GGA-PBEsol gives Ba2ZrSnO6 (space group Fm-3m) an average volume per atom of 14.3 Å^3/atom.
SevenNet-l3i5+D3(BJ) (machine-learned potential) predicts that In2Ga3N5 (space group R3m) (+2% biaxial strain in the (0001) plane) has an average volume per atom of 13.6 Å^3/atom.
GGA-PBEsol predicts that Hf3Mo3Sn2 (space group R32) (-2.4% biaxial strain in the (11-20) plane) has an average volume per atom of 17.9 Å^3/atom.
DFT-LDA predicts that pyrite-type ZnSe2 has an average volume per atom of 19.5 Å^3/atom.
DFT-LDA gives Mg3Ir (space group P63/mmc, no. 194) an average volume per atom of 16.6 Å^3/atom. Measurements on it find a volume of 18.43 Å³/atom (diffraction).
GGA-PBEsol predicts that Ba2TiVS6 (space group P-3m1, no. 164) (+1.5% isotropic strain within the (0001) plane) has an average volume per atom of 22.0 Å^3/atom.
PET-MAD-S 1.6 (machine-learned potential) predicts that matlockite-type CaFCl has an average volume per atom of 17.2 Å^3/atom. When it is measured, the volume is 17.23 Å³/atom (diffraction).
GGA-PBEsol predicts that t-HfO2 (-0.5% isotropic strain within the (001) plane) has an average volume per atom of 10.7 Å^3/atom. Measurements on unstrained HfO2 (P21/c) find a volume of 11.53 Å³/atom (diffraction).
GGA-PBE predicts that Ag2CO3 (space group C2/c) has an average volume per atom of 15.2 Å^3/atom. In the lab, Ag2CO3 (P21/m) shows a volume of 12.57 Å³/atom (diffraction).
PBE+U gives KTl2VF6 (space group P-1, no. 2) an average volume per atom of 18.6 Å^3/atom.
SevenNet-0 (machine-learned potential) predicts that ordered PtNi3Ge0.5Si3.5 (space group Pm, no. 6) has an average volume per atom of 13.2 Å^3/atom.
WC predicts that Rb4SnO4 (space group P-1, no. 2) (ε_[100] = +3%, uniaxial) has an average volume per atom of 22.4 Å^3/atom. When unstrained Rb4SnO4 (P-1) is measured, the volume is 22.45 Å³/atom (293 K, diffraction).
BLYP predicts that ε-Cu3Sn (space group Pmmn, no. 59) (ε_[001] = -1%, uniaxial) has an average volume per atom of 15.6 Å^3/atom. Experiment gives unstrained Cu3Sn (Pmmn) a volume of 14.05 Å³/atom (diffraction).
r2SCAN meta-GGA gives MgSnCd2O4 (space group C2/m, no. 12) (at 12 GPa) an average volume per atom of 12.0 Å^3/atom.
GGA-PBE gives CuNbO3 (space group R-3c, no. 167) (+2% isotropic strain within the (0001) plane) an average volume per atom of 11.5 Å^3/atom. When unstrained CuNbO3 (C2/m) is measured, the volume is 13.54 Å³/atom (diffraction).
r2SCAN meta-GGA predicts that Zr4Al3C6 (space group P63/mmc, no. 194) (ε_[0001] = +3%, uniaxial) has an average volume per atom of 12.6 Å^3/atom.